{"compound": "α-Ti", "space_group": "P63/mmc", "observed": "shear modulus 43.4 GPa (single crystal, Hill average of measured single-crystal constants), Young's modulus 110 GPa (hcp), C11 162 GPa (hcp alpha, single crystal, ultrasonic), C12 92 GPa (hcp, single crystal, 298 K)", "method": "PBE", "mean density of states in a window of roughly ±0.2 eV centred on EF [states/eV per atom]": 1.089, "mean magnitude of the group velocity on the Fermi surface [10⁵ m/s]": 2.722, "shear modulus (VRH average) [GPa]": 45.18, "Hill-averaged Young's modulus [GPa]": 119.7, "C11 [GPa]": 173.3, "C12 [GPa]": 88.61}